Simulation summary

PET-OMAD-S (machine-learned potential) gives an AlB2-type ScB2(11-20) slab (P6/mmm) (7.8 Å thick film) an E_surf of 3.13 J m⁻².
Measurements on MgAl2O4 (Fd-3m) find a volume of 9.42 Å³/atom (diffraction). rigid-ion Morse (force field) predicts that MgAl2O4 spinel (Fd-3m) has a mean atomic volume of 9.4 A^3/atom.
DFT-PBEsol gives a TiGeO4(010) slab (Cmmm) (6.4 Å thick film) an electron affinity of 6.06 eV.
DFT (LDA) gives a V_P^0 center in filled skutterudite LaFe4P12 (34-atom cell, chemical potentials of the pure elements) (remark: doubtful: it includes the strain energy of another functional's geometry) an E_form of 3.45 eV.
WC gives TiAl3-type NbGa3 a density of states within about 0.2 eV of the Fermi energy of 0.165 states/eV per atom.
HSE06@PBE predicts that the (11-20) surface of CdZnTe2 (P3m1) (6.6 Å film) has an IP of 5.93 eV.
rVV10 gives a Pb_Mn center in MnTaSe2Te2 (P-6m2) (1 out of 4) (remark: not the ground state; doubtful) a net spin magnetic moment per cell of 7.547 μ_B.
DFT-PBEsol gives a Be_Al center (next to 2 Al, 3 As and 3 P) in In2Al4PAs5 (P3m1) (1 out of 12) a ΔE_sub of 1.12 eV.
r2SCAN+D3(BJ) predicts that an isolated sheet of Bi2Sb2SeTe5 (Pm) (1 monolayer) (remark: doubtful) has an IP of 5.26 eV.
PET-MAD-S 1.6 (machine-learned potential) gives Ti4Nb2C3N3 (Pm) a mean atomic volume of 10.3 A^3/atom.
DFT-PBE gives a beta-PdCu(110) slab (8.5 Å thick film) a ⟨d_NN⟩ of 2.590 Å, a slab thickness between the outermost nuclei of 6.347 Å and a minimum interatomic distance of 2.583 Å.
rVV10 gives a Ga3PAs2(010) slab (Imm2) (17.8 Å thick film) (remark: doubtful: it includes the strain energy of another functional's geometry) an E_surf of 0.74 J m⁻².
DFT (r2SCAN) gives PbMg5TeSSe4 (Cm) a mean atomic volume of 28.6 A^3/atom.
PET-MAD-S 1.6+D3(BJ) (machine-learned potential) gives ZrHf3O8 (Pmm2) a mean atomic volume of 20.7 A^3/atom.
DFT-PBE gives a H_i^0 center in Mo3B2 (P4/mbm) (calculated in a cell of 30 atoms) a density of states within about 0.4 eV of the Fermi energy of 0.528 states/eV per atom.
PET-MAD-S 1.6+D3(BJ) (machine-learned potential) predicts that MoSn2 (P6_222) has a mean atomic volume of 19.0 A^3/atom.
As measured, undoped SiO2 (amorphous, fused silica) has a band gap of 9.0 eV (298 K). B3LYP gives a V_O^0 center in low cristobalite (SiO2) (calculated in a cell of 24 atoms) a calculated maximum bandgap in the neighbourhood of the Fermi energy of 7.312 eV and a calculated HOMO-LUMO energy gap ΔE_HL of 7.312 eV.
DFT-PBEsol predicts that an orthorhombic perovskite ScAlO3(001) slab (7.4 Å thick film) has an E_surf of 1.79 J m⁻².
DFT-PBE gives an YAlO3(11-20) slab (R-3c) (8.0 Å thick film) an IP of 6.37 eV.
HSE06@PBE gives a neutral Se-on-S antisite (next to 3 Zn) in Pb6Zn2S3Se5 (Pm) (32-atom cell) a calculated maximum bandgap in the neighbourhood of the Fermi energy of 1.096 eV and a calculated HOMO-LUMO energy gap ΔE_HL of 1.096 eV.
rSCAN gives MgCd3S2Se2 (P3m1) a calculated maximum bandgap in the neighbourhood of the Fermi energy of 1.512 eV and a calculated HOMO-LUMO energy gap ΔE_HL of 1.512 eV.
DFT-PBE predicts that the (110) surface of AlSb (F-43m) (8.7 Å film) has an E_surf of 0.54 J m⁻².
Experiment gives Fe (Im-3m) a mean surface energy of 1.95 J/m². RPBE gives a bcc Fe(110) slab (9.9 Å thick film) (remark: doubtful: it includes the strain energy of another functional's geometry) an E_surf of 2.20 J m⁻².
DFT-PBE predicts that a TaVO5(010) slab (P2_1/m) (9.4 Å thick film) has a ⟨d_NN⟩ of 1.790 Å, a slab thickness between the outermost nuclei of 8.580 Å and a minimum interatomic distance of 1.595 Å.